TiRhP [P31m]; LDA; density of states within about 0.4 eV of the Fermi level: 0.693 states/eV per atom
NiVO4 [C2/m], (001) surface, 6.0 Å film; r2SCAN; largest spin moment on one atom: 0.940 μB
BaRhIrSn2 [I-4m2]; rMS-RPBEl (remark: doubtful: it includes the strain energy of another functional's geometry); formation energy: -0.50 eV per atom
MnPt₂Al₄ [R3̄m, #166], neutral manganese-on-aluminum antisite (Mn(Al)) (11-fold site), 28-atom cell; r2SCAN; density of states within about 0.4 eV of the Fermi level: 0.313 states/eV per atom; spin polarisation near the Fermi level: 2.24 %; net spin moment of the cell: 18.56 μB; largest spin moment on one atom: 4.040 μB
CoNiSi [Pnma, #62]; r2SCAN-L; density of states within about 0.4 eV of the Fermi level: 0.803 states/eV per atom
Cs₄SnPb₃Br₁₂ [I4/m, #87]; PBEsol; electron effective mass: 0.20 electron masses
MgSnPb₃Se₅ [Cm, #8]; r2SCAN; computed band gap: 0.62 eV
MgY2 [Cmcm], (001) surface, 8.1 Å film; r2SCAN; mean distance to the nearest neighbour: 3.285 Å; distance between the film's outermost nuclei: 5.468 Å; shortest distance between two atoms: 3.230 Å
half-Heusler TaCoSn [F-43m]; PET-OMat-S (machine-learned potential); longitudinal speed of sound in a polycrystal: 4.914 km/s; transverse speed of sound in a polycrystal: 2.651 km/s; elastic Debye temperature: 338.2 K
Ra₂PbTeO₆ [Fm3̄m, #225]; PET-MAD-S 1.6 (machine-learned potential); longitudinal speed of sound in a polycrystal: 4.225 km/s; transverse speed of sound in a polycrystal: 2.016 km/s; elastic Debye temperature: 262.3 K
Y₂Sb(100) slab [P4/nmm, #129], 11.0 Å film; GAM; density of states within about 0.2 eV of the Fermi level: 1.137 states/eV per atom
SrBiO3 [R-3]; PBEsol; shear modulus (Hill average): 42.54 GPa; Young's modulus (Hill average): 112.8 GPa; elastic constant C11: 202.5 GPa; elastic constant C12: 97.20 GPa; elastic constant C13: 65.60 GPa; elastic constant C33: 137.2 GPa
Ti₄GaGeN₂(112̄0) slab [P6̄m2, #187], 7.5 Å film; HSE06; density of states within about 0.2 eV of the Fermi level: 0.361 states/eV per atom
Ba3SrO4 [Cmmm]; TASK (remark: doubtful); electron effective mass: 0.53 electron masses
La₂YLuO₄Te₂ [Amm2, #38]; HSE06; shear modulus (Hill average): 29.09 GPa; Young's modulus (Hill average): 77.70 GPa; energy of mixing from LaYO2Te and LaLuO2Te in the I4mm structure: -0.103 meV/atom; Poisson's ratio (Hill average): 0.336; longitudinal speed of sound in a polycrystal: 4.100 km/s; transverse speed of sound in a polycrystal: 2.040 km/s
Ir2S3 [Pbcn], Co substituting for Ir, 1 in 16; HSE06; computed widest gap near the Fermi level: 1.420 eV; computed gap between filled and empty levels: 1.420 eV
ScInSe2 [R-3m], (11-20) surface, 3.9 Å film; MS2 (remark: doubtful: it includes the strain energy of another functional's geometry); surface energy: 0.42 J/m²
Ti5In [Amm2], (010) surface, 8.8 Å film; r2SCAN+D3(BJ); work function: 3.33 eV
Hf₄MoPd₃ [P4/mmm, #123]; SOGGA; density of states within about 0.2 eV of the Fermi level: 0.872 states/eV per atom
Nb₂V₂CN₃(112̄0) slab [P3m1, #156], 5.8 Å film; HSE06; spin polarisation near the Fermi level: -10.69 %; largest spin moment on one atom: 1.361 μB
Cs3HSe2O8 [C2/m]; OFR2; volume: 18.9 Å³ per atom; vs measured: Cs3HSe2O8 (P21/m): volume 18.88 Å³/atom (diffraction)
In₃AlP₄(112̄0) slab [R3̄m, #166], 7.6 Å film; r2SCAN; density of states within about 0.2 eV of the Fermi level: 0.375 states/eV per atom
Pd4Co3CuO8 [R-3m]; CHGNet 0.3.0 (machine-learned potential); volume: 10.9 Å³ per atom
ZnTe (zinc telluride) [Pmmn, #59]; BEEF-vdW (remark: doubtful: it includes the strain energy of another functional's geometry); formation energy: -0.38 eV per atom; vs measured: ZnTe (F-43m): formation enthalpy -28.5 kcal/mol, or -0.618 eV/atom (298 K)
V₄N₂PAs(112̄0) slab [P6̄m2, #187], 7.5 Å film; HSEsol (remark: doubtful: it includes the strain energy of another functional's geometry); surface energy: 1.81 J/m²
Ca₉Ag₁₈Cd₂Ga₁₆ [Cm, #8], middle pair; MACE-MPA-0 (machine-learned potential); interaction energy of the pair (negative for attraction): 0.034 eV
MgCd₂S₂Se [Imm2, #44], arsenic-for-selenium substitution (As(Se)), 1 in 5; r2SCAN; net spin moment of the cell: 1 μB; largest spin moment on one atom: 0.366 μB
TiRh₄Al₃ [P4/mmm, #123], neutral vacant aluminum site (Va(Al)) (site 2 of 3), 32-atom cell; r2SCAN+rVV10; density of states within about 0.4 eV of the Fermi level: 0.346 states/eV per atom
IrCu(001) slab [P4/nmm, #129], 14.0 Å film; r2SCAN; density of states within about 0.2 eV of the Fermi level: 1.065 states/eV per atom
HfZr₃P₄ [Pm3̄m, #221], neutral phosphorus-on-hafnium antisite (P(Hf)), 32-atom cell; TASK; density of states within about 0.4 eV of the Fermi level: 0.414 states/eV per atom
CdHgZn₃Se₅ [Cm, #8]; r2SCAN50; median energy of the optical transitions: 8.559 eV
rhombohedral double perovskite Ba₂BiTaO₆, arsenic-for-bismuth substitution (As(Bi)), 1 in 7; r2SCAN (remark: doubtful: the cells may differ in a second way, such as a distortion that only some of them made, so their differences needn't come from the stated change); lattice constant a: 6.076 Å; lattice constant c: 14.76 Å; mean distance from the doped site to its 6 nearest neighbours: 2.326 Å; change in volume per atom: 0.068 %